Calculated properties

Calculations on As1 Ga3 In1 N3 [P3m1, trigonal] with rSCAN (remark: doubtful: it includes the strain energy of another functional's geometry) yield a ΔH$_{f}$ of -0.23 eV/atom. Calculations on ordered Sn$_{0.4}$Si$_{0.4}$Ge$_{0.2}$ [R3m, rhombohedral] with r²SCAN+SOC yield a ΔH$_{f}$ of 0.12 eV/atom. Calculations on Ag1 S1 Sc1 Se1 [R3m, rhombohedral] with LAK yield a ΔH$_{f}$ of -1.38 eV/atom. With OFR2, we obtain for Ga1 Pd1 Y2 [Amm2, orthorhombic] a ΔH$_{f}$ of -0.77 eV/atom. Calculations on As1 O4 Ta1 [I4$_{1}$/a, tetragonal] with PBEsol yield a ΔH$_{f}$ of -1.95 eV/atom. With PBEsol, we obtain for ordered Sr$_{0.5}$Ca$_{0.5}$Si$_{2}$ [I-4m2, tetragonal] a ΔH$_{f}$ of -0.42 eV/atom. Calculations on rhombohedral BaBiO$_{3}$ with LDA yield a ΔH$_{f}$ of -2.20 eV/atom. With LDA, we obtain for P4 Pd2 Sr1 [I4/mmm, tetragonal] (remark: doubtful: it includes the strain energy of another functional's geometry) a ΔH$_{f}$ of -0.68 eV/atom. Calculations on Cu1 Ni2 Sn1 [P6$_{3}$/mmc, hexagonal] with BEEF-vdW yield a ΔH$_{f}$ of -0.02 eV/atom. Calculations on Bi1 Ga2 O8 Sb1 [Immm, orthorhombic] with PBEsol yield a ΔH$_{f}$ of -1.46 eV/atom. With HSE06, we obtain for TiPdGe [P-62m] (remark: doubtful: it includes the strain energy of another functional's geometry) a ΔH$_{f}$ of -0.80 eV/atom. Calculations on Cs1 Li1 O1 [P4/nmm, tetragonal] with HSE06 (remark: doubtful: it includes the strain energy of another functional's geometry) yield a ΔH$_{f}$ of -1.38 eV/atom. Experimentally, Ge1 Pt1 (Pnma) has a formation enthalpy of -91 kJ/mol (by direct synthesis calorimetry). Calculations on Ge1 Pt1 [P4/nmm, tetragonal] with MACE-MPA-0 (machine-learned potential) yield a ΔH$_{f}$ of -0.37 eV/atom. With rev-vdW-DF2, we obtain for ordered Si$_{2.5}$Ge$_{0.5}$P$_{4}$ [Cc, monoclinic] (remark: doubtful: it includes the strain energy of another functional's geometry) a ΔH$_{f}$ of 0.03 eV/atom. Calculations on VNO [I41md] with MS0 yield a ΔH$_{f}$ of -1.45 eV/atom. With HSE06, we obtain for B2 Ca1 Pt3 [P6/mmm, hexagonal] (remark: doubtful: it includes the strain energy of another functional's geometry) a ΔH$_{f}$ of -0.63 eV/atom.